First-principles data

PBEsol predicts that a (001) slab of PtCu₄ (about 7 Å thick) has a density of states N(E) averaged over approximately E_F ± 0.2 eV of 0.354 states/eV per atom.
rVV10 predicts that a neutral Pt vacancy (site 1 of 3) in Sn₂Pt₃S₃Se₇ [No. 156] (45-atom cell) has a density of states N(E) averaged over approximately E_F ± 0.4 eV of 0.322 states/eV per atom.
LDA gives the (100) facet of Ti₃Sn₂N₅ [No. 12] (20.0 Å film) a work function of 4.16 eV.
HSE06 gives the (100) facet of PdTe₅ [No. 10] (10.2 Å film) a density of states N(E) averaged over approximately E_F ± 0.2 eV of 0.479 states/eV per atom.
AM05 predicts that Al substituting for Ga in Ca2Pt2Ga [P-1] (1 in 6) has a density of states N(E) averaged over approximately E_F ± 0.4 eV of 0.357 states/eV per atom.
PBEsol gives a neutral Al vacancy in Ga₂AlP₃ [No. 9] (48-atom cell, from the pure elements) (remark: doubtful) a defect formation energy of 4.76 eV.
r2SCAN+SOC predicts that a neutral Nb-on-Zr antisite in ZrTi3NbN5 [R3m] (40-atom cell) (remark: doubtful: the cells may differ in a second way, such as a distortion that only some of them made, so their differences needn't come from the stated change) has a density of states N(E) averaged over approximately E_F ± 0.4 eV of 0.396 states/eV per atom.
r2SCAN predicts that the (11-20) surface of InGaAsSb [P3m1] (8.6 Å film) (remark: doubtful: it includes the strain energy of another functional's geometry) has a specific surface energy of 0.48 J m-2.
MS0 gives the (110) facet of B19 TiPt (8.2 Å film) a computed band gap of 0.00 eV.
PBEsol predicts that a Lu dopant on a Sr site in Sr₂CoB₂O₆ [No. 12] (1 in 6) (remark: not the ground state) has a total magnetization of the cell of 8 μ_B and a maximum site-projected spin moment of 2.342 μ_B.
r2SCAN-L predicts that CaLaCo₄Ge₄ [No. 123] has a density of states N(E) averaged over approximately E_F ± 0.2 eV of 0.696 states/eV per atom.
PBE0-1/3 gives Pb2Sn2Se2STe [Amm2] (remark: doubtful: it includes the strain energy of another functional's geometry) an enthalpy of mixing ΔH_mix from the Amm2 end members Pb₂Sn₂S₃Te and Pb₂Sn₂Se₃Te of 5.602 meV per atom.
r2SCAN+rVV10 predicts that Pb₃CdSSe₃ [No. 44] has an E_f of -0.63 eV/atom.
r2SCAN+D3(BJ)-ATM gives a Ge dopant on a Si site (site 1 of 2) in MoSi₇C₈ [No. 119] (1 in 14) a substitution energy E_sub of 1.31 eV.
PBEsol gives CaCuSb [P63/mmc] a length of lattice vector a of 4.409 angstrom and a cell parameter along the c axis of 8.052 angstrom. When CaCuSb (P63/mmc) is measured, a = 4.452, c = 8.133 Å (powder XRD).
SOGGA gives the (100) facet of BeAg₂SnTe₄ [No. 121] (12.1 Å film) (remark: doubtful: it includes the strain energy of another functional's geometry) a specific surface energy of 0.48 J m-2.